Simulation summary

According to DFT (PBEsol), Bi₂RuFeO₆ [R3] (-1% biaxial strain in the (11-20) plane) has a largest spin moment on one atom of 3.585 μB, an energy relative to the unstrained cell of 0.934 meV/atom and a mean in-plane stress, positive in tension of -1.073 GPa.
At the DFT (PBEsol) level, La2FeAlO6 [Fm-3m] (at 7.5 GPa) shows a largest spin moment on one atom of 0.868 μB.
According to DFT (PBE), NaCrS₂ [R-3m] (on the lattice of NaCrSe2) has a largest spin moment on one atom of 3.027 μB. When unstrained NaCrS2 (O3-type layered, rhombohedral, R-3m) is measured, the ordered moment is 3 μB (for Cr, quoted experimental value).
According to LAK, ordered MnS₀.₅Se₀.₅ [P-6m2] (+2% uniaxial strain along [1-100]) has a largest spin moment on one atom of 4.167 μB.
According to DFT (PBEsol), La₂TiBiO₆ [R3] has a largest spin moment on one atom of 0.000 μB.
At the DFT (r2SCAN) level, LiBa5V4O15 [P1] shows a largest spin moment on one atom of 0.950 μB.
At the DFT (LDA) level, MgCoO₂ [P3m1] (remark: not the ground state) shows a largest spin moment on one atom of 2.223 μB.
According to PBE+U, SbReVO₆ [P2₁] has a largest spin moment on one atom of 1.880 μB.
According to PBE+U, Li2Co5Si4O14 [P-1] has a largest spin moment on one atom of 2.740 μB.
According to PBE+U, MnTiO₃-I (+2% uniaxial strain along [0001]) has a largest spin moment on one atom of 4.463 μB. Experimentally, unstrained MnTiO3 (R-3) has an ordered moment of 4.55 μB (powder, for Mn, 4.2 K, neutron diffraction).
According to rev-vdW-DF2, NiSnCl6 [R3] has a largest spin moment on one atom of 1.420 μB.
At the DFT (PBE) level, MnCoF₄ [Cmm2] (-1.6% uniaxial strain along [010]) shows a largest spin moment on one atom of 4.540 μB, an energy relative to the unstrained cell of 1.541 meV/atom and a uniaxial stress, positive in tension of -2.219 GPa.
At the DFT (PBEsol) level, ZnNiSi2O6 [C2/c] shows a largest spin moment on one atom of 1.649 μB.
At the rSCAN level, Cs₃CoBr₅ [I4/mcm] (-2% biaxial strain in the (001) plane) shows a largest spin moment on one atom of 2.461 μB.
According to DFT (r2SCAN), KFeSe₂ [C2/c] (+1% biaxial strain in the (001) plane) has a largest spin moment on one atom of 3.340 μB, an energy relative to the unstrained cell of 0.626 meV/atom and a mean in-plane stress, positive in tension of 0.342 GPa. When unstrained KFeSe2 (C2/c) is measured, the ordered moment is 3 μB (for Fe, moment perpendicular to chain).
At the DFT (r2SCAN) level, Cs2CoZn2O4 [C2/c] shows a largest spin moment on one atom of 2.570 μB.
At the DFT (PBEsol) level, Mo₃Ni [Pm-3m] (on the lattice of Fe3Ni) shows a largest spin moment on one atom of 0.000 μB.
At the DFT (r2SCAN) level, NiRh₂F₈ [P2₁/c] shows a largest spin moment on one atom of 1.750 μB.
According to DFT (r2SCAN), Sr₄V₂TlO₉ [Fmm2] has a largest spin moment on one atom of 0.730 μB.
At the DFT (PBEsol) level, CsRbMnCl₄ [I4mm] (spins ferromagnetic) shows a largest spin moment on one atom of 4.467 μB.
According to DFT (PBEsol), BaSrFeBiO₆ [F-43m] (-0.5% uniaxial strain along [110]) (remark: not the ground state) has a largest spin moment on one atom of 2.281 μB, an energy relative to the unstrained cell of -0.386 meV/atom and a uniaxial stress, positive in tension of 0.625 GPa.
At the SCAN level, CrNbO₄ [Cmcm] (remark: not the ground state) shows a largest spin moment on one atom of 2.818 μB.
At the PBE+U level, Rb₂KNiF₆ [P-1] shows a largest spin moment on one atom of 2.330 μB.
According to DFT (PBEsol), CsFeBr₄ [P4/mmm] has a largest spin moment on one atom of 3.509 μB.
According to PBE+U, Sr2InMnO5 [Ima2] has a largest spin moment on one atom of 3.740 μB.
At the PBE+U level, CoTeVO6 [P42nm] shows a largest spin moment on one atom of 2.710 μB.
According to DFT (PBEsol), MnSi₂O₅ [C2/c] (spins ferromagnetic) has a largest spin moment on one atom of 4.004 μB.
According to PBE+U, Ca₂CdCrO₅ [Cc] has a largest spin moment on one atom of 2.120 μB.
At the hybrid DFT (HSE06) level, La₂MnAlO₆ [P4/mmm] (at 8 GPa) (remark: doubtful) shows a largest spin moment on one atom of 3.317 μB.
At the DFT (r2SCAN) level, LiMgNiF₆ [P-31c] shows a largest spin moment on one atom of 1.000 μB.
At the DFT (PBEsol) level, Na2FeO3 [Cmc21] shows a largest spin moment on one atom of 2.605 μB.
At the DFT (PBEsol) level, TiNi₃ [Pm-3m] (on the lattice of FeNi3) shows a largest spin moment on one atom of 0.000 μB, a Poisson's ratio (Hill average) of 0.301, a longitudinal speed of sound in a polycrystal of 7.149 km/s, a transverse speed of sound in a polycrystal of 3.812 km/s and an elastic Debye temperature of 577.1 K.